crystal; space group; case; method; result; experiment
Ca2Cu2Ga; C2/c; (100) surface, thickness t = 13.7 Å; HSE06; electronic density of states near the Fermi level (within about 0.2 eV) 0.383 states/eV per atom; -
Ta6C5; C2/m; -; PET-MAD-S 1.6 (machine-learned potential); formation enthalpy -0.75 eV per atom; -
GeSi2N4; P21/m; Ga-for-Si substitution (GaSi) (site 2 of 2), 25% Ga doping; HSE06; "theoretical largest gap near E_F 3.598 eV; theoretical E_LUMO − E_HOMO 0.000 eV; total spin magnetic moment of the cell 1 μ_B; maximum local spin moment 0.390 μ_B"; -
BaSrCl4; R-3m; (11-20) surface, 5.0 Å film; HSE06; "mean nearest-neighbor separation 2.929 Å; separation of the film's two opposite outermost atomic planes 2.927 Å; closest atom–atom distance 2.871 Å"; -
Cs2TlSb; P21/m; -; HISS; "theoretical largest gap near E_F 0.886 eV; theoretical E_LUMO − E_HOMO 0.886 eV"; -
Cd3HgS2SeTe; Amm2; -; r2SCAN; formation enthalpy -0.56 eV per atom; -
A15 V3Al; -; -; vdW-DF3-opt2; electronic density of states near the Fermi level (within about 0.4 eV) 1.516 states/eV per atom; -
Ti4Ru5Ga; P4/mmm; Al-for-Ga substitution (AlGa), 1 out of 4; HSE06; electronic density of states near the Fermi level (within about 0.4 eV) 0.187 states/eV per atom; -
Zr3Au; P4/mmm; -; r2SCAN+SOC; cell volume per atom 21.5 Å3/atom; Zr3Au (Pm-3n): volume = 20.64 Å³/atom (diffraction)
SiO2; R32; (10-10) surface, thickness t = 4.6 Å; HSE06@PBE; electron affinity 2.77 eV; SiO2 (amorphous): electron affinity = 0.9 eV (298 K)
CoI3; R-3; ultrathin sheet, 3-layer; r2SCAN+rVV10; "mean nearest-neighbor separation 2.590 Å; z_max − z_min of the atomic positions 15.90 Å; mean interlayer distance 6.483 Å"; -
Hf7C2N5; I4/mmm; Mo-for-Hf substitution (MoHf) (site 3 of 4), 7.14% Mo doping; HSE06; electronic density of states near the Fermi level (within about 0.4 eV) 0.236 states/eV per atom; -